First-principles data

compound; space group; case; method; remark; result; measured
ordered FrBr0.8I0.2; Immm, #71; -; PBEsol; doubtful; harmonic mean of the directional hole effective masses 1.126 mₑ; -
Ti2SiAsTe2; P-4m2, #115; nanosheet, 1L; PBEsol+DMFT; -; "largest long-lived d-shell local moment in the paramagnetic state 0.099 μB; instantaneous d-shell moment (maximum over sites) 1.610 μB; quasiparticle mass renormalisation 1.144"; -
Pu; Fddd, #70; (110) face, 10.3 Å slab; r²SCAN+SOC; -; N(E) within ~0.2 eV of EF 2.061 states/eV per atom; -
ScLiK2Cl6; I4/m, #87; Ba_K, sublattice concentration 1/10; SCAN+rVV10; doubtful: it includes the strain energy of another functional's geometry; substitution energy -0.61 eV; -
MoSi2; Pnma, #62; (001) face, 12.5 Å slab; r²SCAN+SOC; -; γ_surf 2.77 J/m²; -
IrTi; Cmcm, #63; (010) face, 12.2 Å slab; PBEsol; -; E_vac − EF 4.49 eV; -
LaSe2; P21/c; (001) surface, 4.2 Å film; HISS+SOC; -; calculated band-gap energy 3.40 eV; LaSe2 (P21/c): band gap 1.06 eV (film, optical transmission)
ZnTe; R-3m, #166; nanosheet, 1L; HSE06+D3; -; "average nearest-neighbor distance ⟨dNN⟩ 2.650 Å; z_max − z_min of the atomic positions 3.734 Å; lattice constant a 4.298 Å"; -
CoUGe; Pnma, #62; (010) face, 6.5 Å slab; rVV10; -; E_vac − EF 3.88 eV; -
cubic double perovskite TaAlSr2O6; -; Na_Ta, sublattice concentration 1/4; SevenNet-l3i5 (machine-learned potential); -; substitution energy 12.61 eV; -
AuV4SiC2; P-6m2, #187; (11-20) face, 4.4 Å slab; r²SCAN; -; E_vac − EF 4.12 eV; -
scheelite-type VYO4; -; (101) face, 13.7 Å slab; r²SCAN+rVV10; -; electron affinity 2.82 eV; -
Ga4In3PAs6; R3m, #160; V_As (q = 0) (site 6 of 6), periodic cell with 42 atoms; PBEsol; doubtful: it relaxed to a cell whose proportions differ from the given one's by over 8%; "net μ_spin per cell 0.750 μB; maximum local spin moment 0.066 μB"; -
ordered Hf0.5Zr0.5V2; F-43m, #216; v_Hf (q = 0), 24-atom simulation cell, with respect to the elemental phases; r²SCAN; -; ΔEf 2.92 eV; -
Co2NiSe4; C2/m, #12; (010) face, 8.9 Å slab; r²SCAN; doubtful: it includes the strain energy of another functional's geometry; γ_surf 0.75 J/m²; -
Cu3TiHf; P4/nmm, #129; (100) face, 7.9 Å slab; LDA; -; calculated band-gap energy 0.00 eV; -
Si5CGe4; I-4, #82; Si_Ge (q = 0), 40-atom simulation cell, with respect to the elemental phases; PBEsol; -; ΔEf -0.04 eV; -
MoV2; I4/mmm, #139; (110) face, 12.8 Å slab; mBEEF; -; E_vac − EF 4.74 eV; -
NbTa2Ge2; P4/mbm, #127; -; vdW-DF2; -; N(E) within ~0.2 eV of EF 0.617 states/eV per atom; -
NbTaLi6O8; Pm, #6; -; PBEsol; -; "average distance from Nb to its 4 nearest neighbors 1.855 Å; average distance from Ta to its 4 nearest neighbors 1.863 Å"; -
BeZn3O4; Pmn21; Ag substituting for Zn (site 1 of 2), 1 in 12; r²SCAN+D4; -; substitution energy 4.01 eV; -
Mo3CAs; Cmcm, #63; -; r²SCAN+D3(BJ)-ATM; -; N(E) within ~0.4 eV of EF 0.692 states/eV per atom; -
CdSr2O3; P-3m1, #164; (10-10) face, 15.4 Å slab; sX-LDA; doubtful: the cells may differ in a second way, such as a distortion that only some of them made, so their differences needn't come from the stated change; E_vac − E_VBM 4.40 eV; -
NiMnSrAs2; I-4m2, #119; (100) face, 8.0 Å slab; r²SCAN; doubtful: it includes the strain energy of another functional's geometry; γ_surf 1.05 J/m²; -
HgSe; Pnma, #62; nanosheet, 2L; rev-vdW-DF2; -; calculated smallest direct gap 0.681 eV; bulk HgSe (F-43m): band gap 0.0 eV (zero-gap material)
UBN; Cmcm; (100) surface, 7.1 Å film; HSE06; -; calculated band-gap energy 0.00 eV; -
In2Ti5Sb; I4/mmm, #139; (100) face, 4.1 Å slab; PBEsol; -; γ_surf 1.52 J/m²; -
ordered GaP0.2As0.8; I-4m2, #119; (100) face, 7.9 Å slab; SevenNet-l3i5 (machine-learned potential); -; γ_surf 0.58 J/m²; -
Au2AsPO8; P-4, #81; -; r²SCAN; -; bulk modulus B0 63 GPa; -
monoclinic VInO4; C2/m, #12; Nb_In (site 1 of 2), dopant: Nb, 25%; PBEsol; -; "net μ_spin per cell 2 μB; maximum local spin moment 0.372 μB"; -
Ba4Mg2RhCu; P-6m2; neutral Mg-on-Cu antisite, 32-atom cell, from the pure elements; PBEsol; -; ΔEf 0.51 eV; -
CuSiO3; Pmma, #51; Ti_Si, dopant: Ti, 12.5%; HSE06+D3; not the ground state; "lattice constant a 8.746 Å; lattice constant b 2.864 Å; c-axis length 4.712 Å; ⟨dNN⟩ (dopant site, 4-fold coordination) 1.809 Å; relative change in mean atomic volume 0.768 %"; -